| formula | space group | case | functional | remark | cell volume per atom [Å3/atom] | experiment |
|---|---|---|---|---|---|---|
| trigonal NiInSn | #156 | - | PBEsol | - | 19.4 | - |
| trigonal Na$_{2}$Li$_{2}$V$_{5}$O$_{12}$ | #147 | - | PBE+U | - | 10.8 | - |
| orthorhombic NbCoCu | #74 | - | PET-OMat-S (machine-learned potential) | - | 13.3 | - |
| PbCdH4 | P4/mmm | - | MACE-MPA-0 (machine-learned potential) | - | 12.8 | - |
| trigonal CoNi$_{2}$Si$_{6}$ | #164 | (0001)-plane biaxial strain: -1.5% | GFN1-xTB (tight binding) | - | 14.3 | - |
| rhombohedral Zr$_{4}$WC$_{5}$ | #166 | - | vdW-DF-C09 | - | 12.2 | - |
| CoNiGeSi | P21 | -1.6% biaxial strain in the (001) plane | SevenNet-l3i5 (machine-learned potential) | - | 11.9 | - |
| B2 MgPd | - | - | PBE | - | 16.1 | volume 15.19 Å³/atom (diffraction) |
| tetragonal RuCo$_{2}$Ni$_{2}$Si$_{10}$ | #107 | under an applied pressure of 4 GPa | PET-MAD-S 1.6 (machine-learned potential) | - | 12.8 | - |
| Mo2Ru2CP3 | P3m1 | +0.75% biaxial strain in the (0001) plane | PBE | - | 13.4 | - |
| orthorhombic NaRb$_{3}$H$_{4}$ | #47 | -1% [010] uniaxial strain | CHGNet 0.3.0 (machine-learned potential) | - | 23.4 | - |
| hexagonal CoPd | #187 | - | EAM (force field) | - | 13.2 | - |
| Te2SO9 | Cmmm | at 4 GPa | SevenNet-0 (machine-learned potential) | - | 13.0 | - |
| orthorhombic SbTaO$_{4}$ | #31 | - | PBEsol | - | 13.7 | SbTaO4 (Pnna): volume 13.37 Å³/atom (diffraction) |
| cubic ReO$_{3}$ | - | - | LAK | - | 13.5 | volume 13.02 Å³/atom (diffraction) |
| monoclinic FeCrSi$_{2}$ | #4 | -1.5% [100] uniaxial strain | SevenNet-l3i5 (machine-learned potential) | - | 11.6 | - |
| orthorhombic PdAuSn$_{8}$ | #21 | - | rSCAN | - | 24.7 | - |
| In3Ga2Al2P7 | R3m | -1.2% biaxial strain in the (10-10) plane | LDA | - | 21.6 | - |
| tetragonal MgSnZn$_{2}$O$_{4}$ | #111 | - | PBEsol | - | 13.5 | - |
| rhombohedral Hf$_{4}$TiC$_{2}$N$_{3}$ | #160 | - | PET-MAD-S 1.6 (machine-learned potential) | - | 11.6 | - |
| wurtzite CdSe | - | - | PBE+D3(BJ) | - | 28.7 | volume 28.05 Å³/atom (diffraction) |
| monoclinic YScTa$_{2}$O$_{8}$ | #3 | (010)-plane biaxial strain: -0.75% | r2SCAN | - | 12.1 | - |
| hexagonal BeCe$_{2}$As$_{2}$Te | #187 | under an applied pressure of 3 GPa | CHGNet 0.3.0 (machine-learned potential) | doubtful: it relaxed to a cell whose proportions differ from the given one's by over 8% | 28.7 | - |
| trigonal InGa$_{2}$P$_{3}$ | #156 | (0001)-plane biaxial strain: +1% | PET-OMAD-S (machine-learned potential) | - | 22.2 | - |
| orthorhombic TaTiWMo | #59 | -1.5% [100] uniaxial strain | PBEsol | - | 15.9 | - |
| PbGe3 | P-4m2 | - | PBEsol | - | 27.0 | - |
| Mg2HfZrO6 | P4/mmm | - | PBE | - | 13.7 | - |
| cubic CsSnBr$_{3}$ | #221 | (111)-plane biaxial strain: +2.4% | PBEsol | - | 38.7 | - |
| trigonal Sr$_{2}$GeMnO$_{6}$ | #164 | under an applied pressure of 6 GPa | MACE-MPA-0 (machine-learned potential) | not the ground state | 12.2 | - |
| elpasolite Cs$_{2}$NaYF$_{6}$ | - | - | PBEsol | - | 18.2 | - |
| orthorhombic MnPtPdNi | #47 | - | PET-OMat-S (machine-learned potential) | - | 13.9 | - |
| orthorhombic CdZn$_{9}$ | #38 | under an applied pressure of 5 GPa | PBEsol | - | 13.9 | - |